Computed values

Sn$_{5}$CdO$_{6}$ (space group Pmm2) by PBE+D3(BJ) -> volume 17 Å³ per atom
InScO$_{3}$ (space group R3c) by SevenNet-0 (machine-learned potential) -> shear modulus (Hill average) 60.03 GPa, Young's modulus (Hill average) 159.9 GPa, elastic constant C11 260.0 GPa, elastic constant C12 140.2 GPa, elastic constant C13 109.4 GPa, elastic constant C33 206.7 GPa
SnSi$_{3}$O$_{8}$ (space group P2/m), [001] axis strained uniaxially by +1.5% by HSE06@PBE -> computed band gap 4.9 eV
Ni$_{4}$SiGe$_{3}$ (space group Pm) by DFT (LDA) -> energy of formation -0.4 eV per atom
MgCdSe$_{2}$ (space group P3m1), constrained to the MgZnSe$_{2}$ lattice by DFT (LDA) -> mean distance to the nearest neighbour 2.466 Å, mean distance from the Cd site to its 4 nearest neighbours 2.518 Å
Mo₄SSeTe₆ (space group P3m1) by optB88-vdW (remark: doubtful: it includes the strain energy of another functional's geometry) -> energy of formation -0.3 eV per atom
MgGeAs2 (space group I-42d) by PET-OMAD-S (machine-learned potential) -> shear modulus (Hill average) 24.57 GPa, Young's modulus (Hill average) 64.14 GPa, elastic constant C11 82.31 GPa, elastic constant C12 45.53 GPa, elastic constant C13 43.42 GPa, elastic constant C33 68.18 GPa
Sc$_{4}$SeS$_{5}$, two-dimensional (2D) nanosheet by DFT-PBE (remark: doubtful) -> electron affinity 5.2 eV
Cs$_{2}$AuInBr$_{6}$ (space group Fm-3m), at 1 gigapascals by DFT-PBE -> volume 34 Å³ per atom
Zn$_{2}$ZrTiO$_{6}$ (space group R-3), R-3 configuration, 0% heteroatomic pairs by MACE-MPA-0 (machine-learned potential) -> energy relative to the R3 order 12.18 meV/atom
NbCo (space group Pm-3m) by MACE-MPA-0 (machine-learned potential) -> elastic constant C11 153.0 GPa, elastic constant C12 228.0 GPa, elastic constant C44 37.47 GPa
Cu3Au-type PdCu$_{3}$ by DFT (LDA) (remark: doubtful) -> mean Fermi velocity 6.252 10⁵ m/s
Pb$_{2}$HfSnO$_{6}$ (space group Pmm2) by DFT-PBEsol -> computed smallest direct gap 2.753 eV
Zn4Hg2SeSTe4 (space group C2) by DFT-HSE06 -> computed band gap 1.1 eV
thortveitite (Sc$_{2}$Si$_{2}$O$_{7}$), under biaxial strain of +1% in the (001) plane by DFT-PBE -> mean electron mass 2.10 electron masses
Al$_{5}$P$_{4}$Bi (space group I-4) by TPSS -> computed smallest direct gap 1.509 eV
HfZrSiGeO$_{8}$ (space group I-4m2), [110] axis strained uniaxially by +1.5% by HSE06@PBE -> computed smallest direct gap 6.628 eV
SrBiSe2F, sheet, on the lattice of SrBiS2F by HSE06@PBE -> ionization potential 5.2 eV
Fe2CoNi2 (space group I4mm), -3.6% uniaxial strain along [001] by DFT-PBEsol -> volume 11 Å³ per atom
Cs2Rb2Cl3Br (space group P4mm), +1.6% biaxial strain in the (100) plane, other dimensions held by B3LYP -> computed band gap 6.0 eV
CoCuAl (space group F-43m) by DFT-PBE -> net moment 0.2 μB per atom
WP (space group P-6m2), at 10 gigapascals by DFT-PBE -> volume 14 Å³ per atom [experiment: WP (Pnma) at ambient pressure: volume 14.39 Å³/atom (diffraction)]
In3Al2GaP3As3 (space group Cm), -1% uniaxial strain along [001] by DFT-PBE -> volume 25 Å³ per atom
Ga4TeSe3 (space group P2/m), +4.5% biaxial strain in the (001) plane by PET-MAD-S 1.6+D3(BJ) (machine-learned potential) -> volume 28 Å³ per atom
SnSrHfTiO6 (space group Pmm2) by PW91 (remark: doubtful) -> mean electron mass 0.87 electron masses
SnF2 (space group Fm-3m) by HSE06@PBE -> computed band gap 4.3 eV
TaNbO4 (space group P-421m) by PET-OMat-S (machine-learned potential) -> bulk modulus 230 GPa
GdFe4As2 (space group P42/mnm) by PBE+U -> largest spin moment on one atom 6.970 μB
Mn$_{2}$P$_{2}$S$_{3}$Te$_{3}$, two-dimensional (2D) nanosheet, biaxial in-plane strain ε = +4% by PW91 -> net moment 0.9 μB per atom
NaLi$_{5}$P$_{2}$ (space group P3m1), under biaxial strain of +2% in the (0001) plane by DFT-PBEsol -> static permittivity 13
YNbO$_{4}$ (space group P-4m2) by DFT-PBEsol (remark: doubtful) -> mean electron mass 0.61 electron masses
Ge2N2O (space group Cmc21), -3% biaxial strain in the (010) plane by AM05 -> computed smallest direct gap 3.000 eV